Simulation summary

Crystal & Space group & System & experiment & Functional & Remark & Result \\
\hline
Zn$_{3}$NiTe$_{5}$ & #143 & - & - & r²SCAN+rVV10 & - & density 6.09 g/cm^3; energy above the convex hull of competing phases 49 meV atom⁻¹; cohesion energy 2.89 eV/atom; electronic DOS g(E$_{F}$) 0.23 per eV per atom \\
LaFeRuGe$_{2}$ & #119 & no spin & - & DFT (r2SCAN) & - & formation enthalpy -0.5 eV/atom \\
Sn$_{2}$SbO$_{6}$ & #2 & - & - & r²SCAN+rVV10 & - & density 6.77 g/cm^3; energy above the convex hull of competing phases 16 meV atom⁻¹; cohesion energy 4.79 eV/atom \\
ScGaTe$_{2}$Se & #62 & - & - & r²SCAN+rVV10 & - & formation enthalpy -1.0 eV/atom \\
CsSbO$_{3}$ & #148 & - & - & DFT (r2SCAN) & - & formation enthalpy -1.7 eV/atom \\
Nb$_{2}$Se$_{5}$ & #11 & - & - & r²SCAN+rVV10 & - & formation enthalpy -0.9 eV/atom \\
Ta$_{3}$Mn$_{3}$C & #123 & - & - & DFT (r2SCAN) & - & calculated band gap 0.0 eV \\
SrI$_{2}$ & #136 & - & SrI2 (Pbca): volume = 41.18 Å³/atom (diffraction) & DFT (r2SCAN) & - & atomic volume 49 Å³/atom \\
YS$_{2}$ & #14 & - & - & r²SCAN+rVV10 & - & calculated smallest direct gap 1.41 eV \\
FeInIrS$_{5}$ & #10 & - & - & r²SCAN+rVV10 & - & total magnetic moment per atom 0.0 μB per atom \\
TiCoRhIn & #216 & - & - & DFT (r2SCAN) & - & maximum atomic magnetic moment μ$_{max}$ 1.55 μ_B; magnetization 0.00 T; Fermi-level spin polarization magnitude 0.00 %; energy by which FM order is favored over the best competing order -52 meV per magnetic atom \\
AlTiSe$_{3}$ & #36 & - & - & HSE06+D3 & the magnetic order is undecided & total magnetic moment per atom 0.2 μB per atom \\
Mg$_{2}$NbN$_{3}$ & #15 & - & - & DFT (r2SCAN) & - & density 4.91 g/cm^3; energy above the convex hull of competing phases 31 meV atom⁻¹; cohesion energy 5.25 eV/atom \\
W$_{4}$Tc & #87 & (121) face & - & DFT (r2SCAN) & - & vacuum work function 4.8 eV \\
Fe$_{4}$TlSb$_{12}$ & #204 & - & - & DFT (r2SCAN) & - & rigidity modulus 52 GPa; Young modulus 125 GPa \\
YGe$_{3}$N$_{5}$ & #33 & - & - & DFT (r2SCAN) & - & atomic volume 13 Å³/atom \\